We ran LDA on zinc-blende GaN [F-43m] and found that its volume is 11.2 Å³ per atom. In the lab, GaN (P63mc) shows a volume of 11.52 Å³/atom (diffraction).
We ran r2SCAN+SOC on Fr2MgZnI6 [P-3m1, #164] and found that its volume is 42.0 Å³ per atom.
We ran HSE06 on Cd2Zn2S3Te [R3m] and found that its volume is 24.8 Å³ per atom.
When IrPtGe4 [P4/mmm, #123] is calculated with optB88-vdW, the volume is 18.6 Å³ per atom.